tetragonal ordered In₀.₂₅Ga₀.₅Al₀.₂₅Sb (No. 111) by SOGGA11 -> enthalpy of formation -0.02 eV/atom
thortveitite (scandium pyrosilicate) (No. 12) by HSE -> mean atomic volume 11.5 Å3/atom [expt.: volume 11.47 Å³/atom (diffraction)]
tetragonal Na₂AlH₅ (No. 123) by HSE -> computed E_g^dir 3.273 eV, hole effective mass m_h* harmonically averaged over directions 0.895 mₑ
TaMoCN (P3m1), P3m1 order with 19% unlike pairs by GGA-PBEsol -> D(E) averaged from about 0.4 eV below to about 0.4 eV above E_F 0.393 states/eV per atom, relative energy vs. the P3m1 ordering with 12% heteroatomic pairs 13.15 meV atom⁻¹
hexagonal Ca₃Au₂AgTl₃ (No. 189), (0001) in-plane biaxial strain of +1.5% by r²SCAN -> mean atomic volume 25.0 Å3/atom
y-YDS by HSE -> computed band gap 7.07 eV
rhombohedral In₃Se₄ (No. 166), uniaxial strain ∥ [11̄00]: -1.2% by HSE12s -> D(E) averaged from about 0.2 eV below to about 0.2 eV above E_F 0.150 states/eV per atom
Ba3Ga2Ge2 (Immm) by HSE -> bulk elastic modulus 36 GPa
α-sodium monouranate, +3% [010]/[100] shear strain by GGA-PBEsol -> total (electronic + ionic) dielectric constant 10.8
cubic SnZn₃ (No. 221) by OFR2 -> enthalpy of formation 0.18 eV/atom
monoclinic SrLaO₄ (No. 12), C2/m ordered phase, 64% dissimilar pairs by HSE -> computed band gap 0.00 eV
delta-tantalum(III) nitride by GGA-PBEsol -> calculated density 15.41 g/cm³, average nearest-neighbor distance ⟨d_NN⟩ 2.190 Å, a 4.380 Å, average Ta-site bond length (6 nearest neighbors) 2.190 Å [expt.: density 15.6 g/cm³ (δ, fcc), a = 4.323 Å (cubic, combustion-synthesized powder)]
monoclinic Na₂LiCa₆N₃S₃ (No. 12) by HSE -> computed E_g^dir 2.052 eV
monoclinic ordered LuSc₁.₅Ga₀.₅N₃ (No. 6) by B1WC -> computed band gap 1.20 eV
monoclinic CuFe₂Se₄ (No. 12) by HSE (remark: doubtful: the cell isn't fully relaxed) -> mean atomic volume 18.1 Å3/atom
monoclinic zirconium orthogermanate (ZrGeO₄) (No. 12) by GGA-PBEsol (remark: doubtful) -> hole effective mass m_h* harmonically averaged over directions 2.341 mₑ